Simulation summary

With PBEsol, we obtain for argutite (germanium oxide) (remark: without LO-TO splitting) a top optical phonon of 817 cm-1. Experiment gives it a highest zone-centre phonon of 873 cm⁻¹ (rutile-type, 300 K, micro-Raman spectroscopy).
With r2SCAN, we obtain for KCdSb in P4/nmm, tetragonal (remark: without LO-TO splitting) a top optical phonon of 145 cm-1.
Calculations on ScZrH$_4$ in R$\bar{3}$m, rhombohedral with PET-MAD-S 1.6 (machine-learned potential) (remark: without LO-TO splitting) yield a top optical phonon of 1336 cm-1.
With PET-OMAD-S+D3(BJ) (machine-learned potential), we obtain for BiTaC2 in P63mc (remark: doubtful: it relaxed to a cell whose proportions differ from the given one's by over 8%; without LO-TO splitting) a top optical phonon of 766 cm-1.